Computed values

Crystal  Symmetry  System  Method  Remark  Result  experimental value
Lu<sub>2</sub>Ta<sub>3</sub>N<sub>4</sub>  No. 194  -  DFT-r2SCAN  -  frequency shift per unit pressure of the highest Gamma-point phonon 3.44 cm⁻¹ per GPa; Gruneisen parameter of the highest-frequency Gamma-point phonon 1.39; Raman pressure coefficient ∂ω/∂p (highest-frequency Raman line) 3.44 cm⁻¹ per GPa; lowest mode Grüneisen parameter among Γ-point phonons above 50 cm⁻¹ 1.20; bulk modulus from hydrostatic compression 265 GPa; maximum phonon frequency ω<sub>max</sub> at the Gamma point (no NAC) 657 1/cm  -
Cs<sub>2</sub>(NO<sub>3</sub>)Cl  No. 62  (211) slab  r²SCAN+rVV10  -  γ<sub>surf</sub> 0.28 J m⁻²  -
InO(NO<sub>3</sub>)  No. 2  -  r²SCAN+rVV10  -  incompressibility 34 GPa  -
Cs<sub>2</sub>HfF<sub>6</sub>  No. 164  (01-12) slab  DFT-r2SCAN  -  γ<sub>surf</sub> 0.18 J m⁻²  -
YRh<sub>5</sub>  No. 191  -  DFT-r2SCAN  -  mass density 10.04 g/cm3; energy above the convex hull of competing phases 79 meV atom⁻¹; cohesive energy 5.52 eV per atom; N(E<sub>F</sub>) 1.17 per eV per atom  -
Ag<sub>2</sub>TaNbO<sub>6</sub>  No. 146  (02-21) slab  DFT-r2SCAN  -  γ<sub>surf</sub> 0.94 J m⁻²  -
Ba<sub>2</sub>N  No. 140  -  r²SCAN+rVV10  -  mean atomic volume 34.1 Å³ per atom  Ba2N (R-3m): volume 35.03 Å³/atom (293 K, diffraction)
zinc-blende SnSi  -  -  DFT-r2SCAN  -  modulus of rigidity (G) 42 GPa; Young's modulus 103 GPa  -
MgCuAs  No. 120  -  DFT-HSE06  -  computed E<sub>g</sub>^dir 0.77 eV  -
Cs<sub>2</sub>WSe<sub>4</sub>  No. 62  temperature: 300  r²SCAN+rVV10  -  lattice thermal conductivity along [001] at 300 K obtained by solving the BTE with r2SCAN force constants 0.28 W m-1 K-1  -
InAlO<sub>3</sub>  No. 194  -  r²SCAN+rVV10, Reuss's bound at 300 K  -  vdW-corrected r2SCAN Reuss bound on the bulk modulus at T = 300 K 204.4 GPa  -
CsMoF<sub>4</sub>  No. 14  temperature: 300  DFT-r2SCAN  -  4-phonon to total scattering rate ratio for heat-carrying modes (phonon BTE, r2SCAN, 300 K) 17.6 %; r2SCAN BTE mean free path Λ<sub>50</sub> at 50% thermal conductivity accumulation at 300 K 10.7 nm  -
LiGaAs  P-3m1  -  DFT-HSE06  -  computed E<sub>g</sub>^dir 0.52 eV  -
Gd<sub>2</sub>Ir<sub>3</sub>Zn  No. 166  (01-15) slab  DFT-r2SCAN  -  WF 3.67 eV  -
AlN  F-43m  temperature: 300, grain: 20  Boltzmann equation in PET-MAD, on a structure that the potential relaxed and DFT didn't  -  mean lattice thermal conductivity κ<sub>L</sub> at 300 K (BTE, machine learning potential) 289.42 W m-1 K-1; lattice thermal conductivity along the most conductive direction at 300 K from the Boltzmann transport equation with a machine-learned potential 289.42 W m-1 K-1; lowest principal lattice thermal conductivity (LTC) at 300 K from a phonon BTE calculation with a machine learning potential (MLP) 289.42 W m-1 K-1; lattice thermal conductivity anisotropy ratio κ<sub>max</sub>/κ<sub>min</sub> at 300 K (BTE, machine-learned potential) 1.00; direction-averaged LTC in the isotopically pure limit at 300 K (MLP-based phonon BTE) 289.73 W m-1 K-1; average fractional linewidth Γ/ω at T = 300 K from the phonon BTE with an ML potential 0.18 %  AlN (phase not stated): thermal conductivity 180 W/(m K) (ceramic, sintered with 8% Y2O3, yttrium aluminate second phase)
LiBe<sub>2</sub>AlSe<sub>4</sub>  No. 82  -  DFT-r2SCAN  -  mean atomic volume 19.7 Å³ per atom  -
NbMoCH  No. 123  -  DFT-r2SCAN  -  net magnetization 0.00 Bohr magnetons per atom  -
tetragonal zircon BiVO<sub>4</sub>  -  -  r²SCAN+D4  -  ΔH<sub>f</sub> -2.16 eV per atom  -
ThPtHg  No. 187  -  r²SCAN+rVV10  -  net magnetization 0.00 Bohr magnetons per atom  -
Na<sub>6</sub>PdSc<sub>2</sub>O<sub>7</sub>  No. 2  -  DFT-HSE06  -  computed E<sub>g</sub>^dir 3.77 eV; computed band gap including spin-orbit coupling 3.65 eV  -
WMoO<sub>6</sub>  No. 2  -  DFT-r2SCAN  -  mass density 5.84 g/cm3; energy above the convex hull of competing phases 6 meV atom⁻¹; cohesive energy 6.02 eV per atom  -
β-HfMo2O8  C2/c  -  DFT-HSE06  -  computed energy band gap 4.38 eV  -
Cs<sub>2</sub>InSbCl<sub>6</sub>  No. 225  (311) slab  r²SCAN+rVV10  -  γ<sub>surf</sub> 0.19 J m⁻²  -
Pb<sub>2</sub>GeTa<sub>4</sub>O<sub>13</sub>  No. 4  (101) slab  DFT-r2SCAN  -  ionization potential (IP) 6.14 eV  -
Ti<sub>2</sub>AlC  No. 129  -  DFT-r2SCAN  -  mass density 4.15 g/cm3; energy above the convex hull of competing phases 164 meV atom⁻¹; cohesive energy 5.77 eV per atom; N(E<sub>F</sub>) 0.46 per eV per atom  Ti2AlC (211 MAX phase, P63/mmc): density 4.1 g/cm³
K<sub>4</sub>CaCu<sub>2</sub>O<sub>4</sub>  No. 92  -  r²SCAN+U  -  ΔH<sub>f</sub> -1.50 eV per atom  -
NiZnAl4  P4/mmm  no spin  DFT-r2SCAN  -  mass density 4.47 g/cm3; cohesive energy 3.61 eV per atom; N(E<sub>F</sub>) 0.381 per eV per atom  -
NaLiC<sub>12</sub>  No. 71  spin-orbit: if heavy  r²SCAN with the coupling to phonons  -  Sommerfeld constant from r2SCAN with any spin-orbit coupling correction included 8.31 mJ/(mol K²)  -
Pd2Cu5Be5  P4/mmm  -  r²SCAN, for the best-conducting or the mean polarisation  above a zero of ε1 at 4.20 eV that is too damped to count  first plasmon energy E<sub>p</sub> (best-conducting or mean polarisation) 15.96 eV  -
TlGe<sub>2</sub>PTe<sub>4</sub>  No. 160  (0001) slab  DFT-r2SCAN  may be polar  γ<sub>surf</sub> 0.16 J m⁻²  -
MnPdPt<sub>2</sub>O<sub>6</sub>  No. 10  -  r²SCAN+U  -  mass density 9.36 g/cm3; energy above the convex hull of competing phases 52 meV atom⁻¹; N(E<sub>F</sub>) 0.24 per eV per atom  -
MgMoN<sub>2</sub>  No. 194  -  DFT-HSE06  -  ΔH<sub>f</sub> -0.94 eV per atom  -